Calculated properties

monoclinic GaAl3N3P in Cm, #8; TM; cell volume per atom 12.8 Å³/atom
monoclinic H4SnP2F2 in C2/m, #12, -3% equibiaxial strain in (001); HSE06+D3(BJ); cell volume per atom 13.7 Å³/atom
tetragonal In2SeBr4 in I4/mmm, #139; r²SCAN+SOC; cell volume per atom 34.9 Å³/atom
orthorhombic NiPd3Co4 in C222, #21; DFT (r2SCAN); cell volume per atom 12.6 Å³/atom
trigonal Si5C in P3m1, #156; DFT (r2SCAN); cell volume per atom 16.8 Å³/atom
Cd5ZnS6 in P3m1; Stillinger-Weber (force field); cell volume per atom 23.9 Å³/atom
monoclinic Pb2Ge3C in Cm, #8, P = 6 GPa; DFT (LDA); cell volume per atom 20.7 Å³/atom
K2LaYO4 in P2/m; DFT-PBEsol; cell volume per atom 17.0 Å³/atom
cubic magnesium telluride (MgTe) in F-43m, #216; DFT (r2SCAN); cell volume per atom 33.7 Å³/atom; vs measured: MgTe (P63mc): volume 33.00 Å³/atom (diffraction)
Mn2FeSn in F-43m; r²SCAN+rVV10; cell volume per atom 14.7 Å³/atom
orthorhombic Ag2HgSnS2Se2 in Fmm2, #42; optB88-vdW; cell volume per atom 27.5 Å³/atom
HgZn4Te5 in R3m, at 0.5 GPa; DFT-PBEsol; cell volume per atom 28.9 Å³/atom
tetragonal cesium lead chloride (CsPbCl3) in I4/mcm, #140; PET-OMAD-S (machine-learned potential); cell volume per atom 34.4 Å³/atom; vs measured: CsPbCl3 (Pm-3m): volume 35.22 Å³/atom (diffraction)
Ti3Zn2In in Cmmm; DFT (LDA); cell volume per atom 15.6 Å³/atom
monoclinic BeMn3Se4 in Cm, #8; HSEsol; cell volume per atom 22.7 Å³/atom
cubic ScCo2Pb in Fm-3m, #225; hybrid DFT (HSE06) (remark: doubtful); cell volume per atom 17.1 Å³/atom